We ran MACE-MPA-0 (machine-learned potential) on MnP-type NiGe and found that its volume is 13.7 A^3/atom. As measured, it has a volume of 13.40 Å³/atom (diffraction).